Calculated properties

According to HSE, YTeF [Cmcm, #63] has a calculated bandgap of 2.2 eV. At the r²SCAN level, CdZnS₂ [I4̄2d, #122] shows a ρ of 4.511 g/cc, a mean nearest-neighbor separation of 2.391 Å, a lattice parameter a of 5.661 Å, a lattice parameter c of 11.12 Å and an average nearest-neighbor distance at the 4-coordinate Zn site of 2.341 Å. At the LDA level, B₃NP₂ [Imm2, #44] (under uniaxial strain of +1.5% in the [010] direction) shows a mean atomic volume of 10 Å³ per atom. According to MS-B86bl, VNb₃C₂N₂ [R3̄m, #166] (remark: doubtful: it includes the strain energy of another functional's geometry) has an E_form of -0.7 eV per atom. At the r²SCAN level, Ga₂PSb [R3m, #160] (under uniaxial strain of +2.4% in the [0001] direction) shows a mean lateral strain ε_lat of -0.418 %. According to GGA-PBEsol, Ti₃C₂ [C2/m, #12] has an E_form of -0.9 eV per atom. According to MACE-MPA-0 (machine-learned potential), Ga₄P₃As [R3̄m, #166] (same cell size and shape as In₄P₃As) has a lowest Γ-point phonon frequency excluding acoustic modes (imaginary reported as negative) of -107.0 cm^-1. According to PET-OMat-S (machine-learned potential), MoTa₂Ti [Fm3̄m, #225] has a lowest Γ-point phonon frequency excluding acoustic modes (imaginary reported as negative) of 107.2 cm^-1. According to r²SCAN, Mg2Zn3S5 [Imm2] has a mean high-frequency relative permittivity of 4.689 and a long-wavelength refractive index n∞ averaged over polarisation directions of 2.166. According to r²SCAN, h-WO₃ [P6/mmm, #191] has a lattice parameter a of 7.381 Å, a lattice parameter c of 3.797 Å, a ρ of 6.446 g/cc, a mean nearest-neighbor separation of 1.900 Å and an average distance between O and its 2 nearest neighbours of 1.900 Å. Measurements on it find a = 7.298, c = 3.899 Å (powder, diffraction). Measurements on WO3 (P21/c) find a density of 7.16 g/cm³ (specific gravity). According to LDA, Mg₃PbSe₂Te₂ [Amm2, #38] has an E_form of -0.8 eV per atom. At the OFR2 level, Ba₂SiO₄ [P2₁/m, #11] shows a mean atomic volume of 17 Å³ per atom. In experiments on Ba2SiO4 (Pnma), the volume is 15.84 Å³/atom (diffraction). According to GAM, AlYSi [P6̄m2, #187] (remark: doubtful: it relaxed to a cell whose proportions differ from the given one's by over 8%) has a ρ0 × λ (∥ c) of 51.74 10⁻¹⁶ Ω m². At the r²SCAN level, HgCd₃S₂Te₂ [R3m, #160] (remark: doubtful) shows a mean κ_lat (T = 300 K) of 1.181 W/m-K, a c-axis phonon thermal conductivity κph at T = 300 K of 0.600 W/m-K and an isotropic average of the lattice thermal conductivity tensor at 300 K in the absence of isotopic disorder of 1.191 W/m-K. According to AM05, MgZnRh₂ [P4/mmm, #123] has a calculated bandgap of 0.0 eV. According to r²SCAN, Cd₅BeSe₂Te₄ [P3m1, #156] (remark: without LO-TO splitting) has an ω_max(Γ) of 451 cm^-1. At the PET-OMat-S (machine-learned potential) level, Sc₂RbCl₇ [Cmmm, #65] (-1.5% equibiaxial strain in (001)) shows a strain energy per atom of 3.471 meV/atom and a direction-averaged in-plane stress σip (positive for tension) of -1.427 GPa. According to PBEsol+DMFT, Tb2MnCo3Si4 [C222] has a maximum long-time d-shell magnetic moment in the paramagnetic phase of 0.746 μB, a largest instantaneous d-shell moment m_inst of 2.038 μB and a m*/m_band of 1.424. At the r²SCAN level, Al₆GaAs₅P₂ [R3m, #160] shows a lowest Γ-point phonon frequency excluding acoustic modes (imaginary reported as negative) of 41.99 cm^-1, a mean κ_lat (T = 300 K) of 43.52 W/m-K, a phonon thermal conductivity κph in the plane normal to c at 300 K of 51.03 W/m-K, a c-axis phonon thermal conductivity κph at T = 300 K of 28.48 W/m-K and an isotropic average of the lattice thermal conductivity tensor at 300 K in the absence of isotopic disorder of 43.84 W/m-K. At the optB88-vdW level, GaInTi₆N₂ [Fm3̄m, #225] shows an E_form of -1.0 eV per atom. At the GGA-PBEsol level, Mo₂WTaC₄ [P2/m, #10] shows an average nearest-neighbor distance at the 6-coordinate Mo site of 2.184 Å. At the HSE level, Sn₂HgMgP₄ [I4̄, #82] shows a calculated bandgap of 1.4 eV. According to HSE, KNaSe6At2 [R3] has a calculated bandgap of 2.0 eV. At the r²SCAN level, SnPbSe₂ [P4/mmm, #123] (remark: without LO-TO splitting) shows an ω_max(Γ) of 89 cm^-1.